Simulation summary

Crystal & Space group & System & Functional & Result & lab value \\
\hline
α-GeTe & No. 160 & at a pressure of 1 GPa & SCAN & cell volume per atom 26 Å³ per atom & GeTe (Fm-3m) at ambient pressure: volume 27.27 Å³/atom (diffraction) \\
C15 CaIr₂ & No. 227 & - & vdW-DF2 & average DOS within approximately ±0.2 eV of the Fermi level 1.072 states/eV per atom & - \\